Computed values

RbCd2Zn2Sb3 (No. 166) was studied in r²SCAN+rVV10, where its elastic shear modulus equals 17 GPa and its Young's modulus of elasticity equals 44 GPa. Be2PN3 (Cc) was studied in GGA-PBE, where its elastic shear modulus equals 181 GPa and its Young's modulus of elasticity equals 425 GPa. RbLiCrO4 (No. 173) was studied in r²SCAN+rVV10, where its elastic shear modulus equals 16 GPa and its Young's modulus of elasticity equals 43 GPa. Within r²SCAN, NaAl(CO3)2 (No. 163) is found to have an elastic shear modulus of 48 GPa and a Young's modulus of elasticity of 119 GPa. Ni6CuB3 (No. 186) was studied in GGA-PBE, where its elastic shear modulus equals 45 GPa and its Young's modulus of elasticity equals 127 GPa. TiB4 (Immm) was studied in GGA-PBE, where its elastic shear modulus equals 189 GPa and its Young's modulus of elasticity equals 442 GPa. Within r²SCAN+rVV10, Si2CNF (No. 29) is found to have an elastic shear modulus of 55 GPa and a Young's modulus of elasticity of 132 GPa. Within r²SCAN, Fe3Al2Cr3O12 (No. 146) is found to have an elastic shear modulus of 111 GPa and a Young's modulus of elasticity of 288 GPa. CaThAl4 (No. 191) was studied in r²SCAN, where its elastic shear modulus equals 46 GPa and its Young's modulus of elasticity equals 109 GPa. Within r²SCAN, Li2ZnCl4 (Fd-3m) is found to have an elastic shear modulus of 17.6 GPa and a Young's modulus of elasticity of 45 GPa. Within r²SCAN, Yb3AsN (No. 221) is found to have an elastic shear modulus of 51.4 GPa and a Young's modulus of elasticity of 125 GPa. Within r²SCAN+rVV10, Gd2O2Te (gadolinium oxytelluride) (No. 139) is found to have an elastic shear modulus of 45 GPa and a Young's modulus of elasticity of 114 GPa. Ni3B (trinickel boride) (No. 62) was studied in r²SCAN, where its elastic shear modulus equals 89 GPa and its Young's modulus of elasticity equals 240 GPa. TaBeB (No. 187) was studied in r²SCAN, where its elastic shear modulus equals 240 GPa and its Young's modulus of elasticity equals 547 GPa. In experiments on MoN (P63mc), the shear modulus is 190 GPa (ultrasonic sound velocities). WC-type molybdenum mononitride (No. 187) was studied in r²SCAN, where its elastic shear modulus equals 180 GPa and its Young's modulus of elasticity equals 465 GPa. Within r²SCAN+rVV10, Li2MnTeO6 (No. 163) is found to have an elastic shear modulus of 42 GPa and a Young's modulus of elasticity of 111 GPa. Measurements on Si3N4 (P63/m) find a shear modulus of 126 GPa (β, ceramic, isotropic polycrystal) and a Young's modulus of 310 GPa (ceramic, hot-pressed, Si3N4 > 95%). Within r²SCAN, beta-Si3N4 (P63/m) is found to have an elastic shear modulus of 131 GPa and a Young's modulus of elasticity of 336 GPa. HfRh2B2 (No. 9) was studied in r²SCAN, where its elastic shear modulus equals 131 GPa and its Young's modulus of elasticity equals 334 GPa. As measured, HfNiSn (F-43m) has a shear modulus of 65.9 GPa (half-Heusler, isotropic polycrystal, printed as c44, RUS) and a Young's modulus of 161.1 GPa (half-Heusler, polycrystal, RUS). Within r²SCAN, half-Heusler hafnium nickel tin (No. 216) is found to have an elastic shear modulus of 86.5 GPa and a Young's modulus of elasticity of 215 GPa. Within r²SCAN, BaMg2F6 (No. 225) is found to have an elastic shear modulus of 49 GPa and a Young's modulus of elasticity of 123 GPa. Within r²SCAN+rVV10, CsRbK2Pt2 (No. 164) is found to have an elastic shear modulus of 11.1 GPa and a Young's modulus of elasticity of 28.2 GPa. SrZn2N2 (P-3m1) was studied in r²SCAN+rVV10, where its elastic shear modulus equals 86 GPa and its Young's modulus of elasticity equals 209 GPa. Within r²SCAN, CrB4 (chromium tetraboride) (No. 58) is found to have an elastic shear modulus of 281 GPa and a Young's modulus of elasticity of 632 GPa. Zr4NiGa (No. 97) was studied in r²SCAN, where its elastic shear modulus equals 21 GPa and its Young's modulus of elasticity equals 60 GPa.